crystal, symmetry, functional, remark, result, expt.
Y₂Ba₃O₆, I4/mmm, HSE, -, ion-clamped dielectric constant 3.63; index of refraction 1.91; double refraction 0.050; below-gap reflectance 0.097; electronic part of the polarisability (αel) 22.9 Å³ per formula unit, -
SnInFe₂O₆, P1, HSE, -, ion-clamped dielectric constant 4.71; index of refraction 2.17; double refraction 0.046; below-gap reflectance 0.136; electronic part of the polarisability (αel) 15.2 Å³ per formula unit, -
CuAsF₆, Fm-3m, HSE, -, ion-clamped dielectric constant 3.08; index of refraction 1.76; double refraction 0.000; below-gap reflectance 0.075; electronic part of the polarisability (αel) 11.5 Å³ per formula unit, -
Nb₂O₅, C2, HSE, -, ion-clamped dielectric constant 5.68; index of refraction 2.38; double refraction 0.376; below-gap reflectance 0.167; electronic part of the polarisability (αel) 11.6 Å³ per formula unit, "Nb2O5 (B, C2/c): refractive index = 2.64 (at 632.8 nm)"
MoTe₂O₇, P2₁/c, r²SCAN, -, ion-clamped dielectric constant 4.39; ionic part of the relative permittivity 11.7; index of refraction 2.10; double refraction 0.137; below-gap reflectance 0.125; electronic part of the polarisability (αel) 19.0 Å³ per formula unit, -
Fe(NH₃)₂C₂O₄, C2/c, r²SCAN+U+rVV10 and HSE06, -, ion-clamped dielectric constant 2.38; ionic part of the relative permittivity 1.65; index of refraction 1.54; double refraction 0.106; below-gap reflectance 0.046; electronic part of the polarisability (αel) 11.6 Å³ per formula unit, -
perovskite ScSmO₃, -, r²SCAN, -, ion-clamped dielectric constant 4.47; ionic part of the relative permittivity 19.4; index of refraction 2.11; double refraction 0.057; below-gap reflectance 0.128; electronic part of the polarisability (αel) 8.12 Å³ per formula unit, "ScSmO3 (Pnma): refractive index = 2.07 (film, ellipsometry at 400 nm)"
NbAg₃Te₄, P-43m, r²SCAN and r²SCAN+rVV10, -, ion-clamped dielectric constant 7.21; ionic part of the relative permittivity 0.53; index of refraction 2.69; double refraction 0.000; below-gap reflectance 0.209; electronic part of the polarisability (αel) 41.0 Å³ per formula unit, -
ScSbSe₃, P2₁/m, r²SCAN and r²SCAN+rVV10, -, ion-clamped dielectric constant 9.57; ionic part of the relative permittivity 9.48; index of refraction 3.09; double refraction 0.744; below-gap reflectance 0.262; electronic part of the polarisability (αel) 23.3 Å³ per formula unit, -
Ag₅PS₄Cl₂, Amm2, HSE, -, ion-clamped dielectric constant 5.21; index of refraction 2.28; double refraction 0.103; below-gap reflectance 0.153; electronic part of the polarisability (αel) 36.0 Å³ per formula unit, -
Na4Mg(SCN)6, P-31c, r²SCAN, -, ion-clamped dielectric constant 2.73; ionic part of the relative permittivity 2.70; index of refraction 1.65; double refraction 0.153; below-gap reflectance 0.060; electronic part of the polarisability (αel) 38.7 Å³ per formula unit, -
Ga₂In₃F₉, R-3c, r²SCAN, has imaginary modes, ion-clamped dielectric constant 3.16; index of refraction 1.78; double refraction 0.043; below-gap reflectance 0.078; electronic part of the polarisability (αel) 23.1 Å³ per formula unit; highest LO frequency of the IR-active modes 546 1/cm, -
C₁₀H₂₀CaN₂O₈S₂, P-1, HSE, -, ion-clamped dielectric constant 2.44; index of refraction 1.56; double refraction 0.122; below-gap reflectance 0.048; electronic part of the polarisability (αel) 30.0 Å³ per formula unit, -
Ca₃MgFe₂C₆O₁₈, P-1, HSE, -, ion-clamped dielectric constant 2.76; index of refraction 1.66; double refraction 0.192; below-gap reflectance 0.062; electronic part of the polarisability (αel) 28.7 Å³ per formula unit, -
GaPSe₃S, P1, HSE, -, ion-clamped dielectric constant 6.02; index of refraction 2.45; double refraction 0.081; below-gap reflectance 0.177; electronic part of the polarisability (αel) 22.3 Å³ per formula unit, -
MgMo₂O₁₀P₂, P1, r²SCAN+U and HSE06, -, ion-clamped dielectric constant 4.89; ionic part of the relative permittivity 5.81; index of refraction 2.21; double refraction 1.099; below-gap reflectance 0.142; electronic part of the polarisability (αel) 25.3 Å³ per formula unit, -
Pb3O4, P42/mbc, r²SCAN, -, ion-clamped dielectric constant 5.26; ionic part of the relative permittivity 10.4; index of refraction 2.29; double refraction 0.030; below-gap reflectance 0.154; electronic part of the polarisability (αel) 18.4 Å³ per formula unit, "refractive index = 2.42 (at 671 nm, mineralogical index in lithium light), size of the birefringence = 0.01 (tetragonal, at 589 nm)"
AuCs₃Ge₄, Pmmn, HSE, -, ion-clamped dielectric constant 7.42; index of refraction 2.72; double refraction 1.088; below-gap reflectance 0.214; electronic part of the polarisability (αel) 47.9 Å³ per formula unit, -
Ta₃PrO₉, P2₁/m, HSE, -, ion-clamped dielectric constant 4.51; index of refraction 2.12; double refraction 0.122; below-gap reflectance 0.129; electronic part of the polarisability (αel) 21.8 Å³ per formula unit, -
Ti₂O(PO₄)₂·2H₂O, P-1, r²SCAN, -, ion-clamped dielectric constant 3.37; ionic part of the relative permittivity 8.23; index of refraction 1.83; double refraction 0.060; below-gap reflectance 0.087; electronic part of the polarisability (αel) 22.1 Å³ per formula unit, -
MoBiF₆, R-3, HSE, -, ion-clamped dielectric constant 2.66; index of refraction 1.63; double refraction 0.048; below-gap reflectance 0.058; electronic part of the polarisability (αel) 11.0 Å³ per formula unit, -
MnAsO₄·H₂O, C2/c, HSE, -, ion-clamped dielectric constant 3.31; index of refraction 1.82; double refraction 0.188; below-gap reflectance 0.085; electronic part of the polarisability (αel) 9.99 Å³ per formula unit, -
Rb2KHoF6, P21/c, HSE, -, ion-clamped dielectric constant 1.95; index of refraction 1.40; double refraction 0.004; below-gap reflectance 0.027; electronic part of the polarisability (αel) 11.2 Å³ per formula unit, -
BaCu2S2, I4/mmm, HSE, -, ion-clamped dielectric constant 6.99; index of refraction 2.64; double refraction 0.044; below-gap reflectance 0.204; electronic part of the polarisability (αel) 15.2 Å³ per formula unit, -
cubic perovskite CdCsBr₃, -, HSE, -, ion-clamped dielectric constant 3.65; index of refraction 1.91; double refraction 0.000; below-gap reflectance 0.098; electronic part of the polarisability (αel) 18.6 Å³ per formula unit, "CdCsBr3 (P63/mmc): refractive index = 1.76 (at 1000 nm, quoted in a review table)"
tetragonal FeCaAsF, -, HSE, -, ion-clamped dielectric constant 20.1; index of refraction 4.48; double refraction 3.129; below-gap reflectance 0.403; electronic part of the polarisability (αel) 13.6 Å³ per formula unit, -
V₂MgSe₄, C2/m, r²SCAN and PBEsol+U, -, ion-clamped dielectric constant 21.0; ionic part of the relative permittivity 2.95; index of refraction 4.58; double refraction 2.473; below-gap reflectance 0.412; electronic part of the polarisability (αel) 29.9 Å³ per formula unit, -
InAgGeSe₄, I-4, r²SCAN and r²SCAN+rVV10, -, ion-clamped dielectric constant 7.88; ionic part of the relative permittivity 2.91; index of refraction 2.81; double refraction 0.003; below-gap reflectance 0.225; electronic part of the polarisability (αel) 30.2 Å³ per formula unit, -
Mg₂BaP₂, P-3m1, r²SCAN and r²SCAN+rVV10, -, ion-clamped dielectric constant 7.24; ionic part of the relative permittivity 6.77; index of refraction 2.69; double refraction 0.049; below-gap reflectance 0.210; electronic part of the polarisability (αel) 20.1 Å³ per formula unit, -
MgSrP₃O₂N₅, P2₁/c, HSE, -, ion-clamped dielectric constant 3.47; index of refraction 1.86; double refraction 0.053; below-gap reflectance 0.091; electronic part of the polarisability (αel) 15.2 Å³ per formula unit, -
C₁₆H₁₀CdCl₂N₁₀S₂, P-1, r²SCAN and r²SCAN+rVV10, -, ion-clamped dielectric constant 2.97; ionic part of the relative permittivity 1.15; index of refraction 1.72; double refraction 0.338; below-gap reflectance 0.071; electronic part of the polarisability (αel) 48.2 Å³ per formula unit, -
Bi₂Ba₄O, I4mm, r²SCAN and r²SCAN+rVV10, -, ion-clamped dielectric constant 8.85; ionic part of the relative permittivity 13.5; index of refraction 2.97; double refraction 0.108; below-gap reflectance 0.247; electronic part of the polarisability (αel) 44.8 Å³ per formula unit, -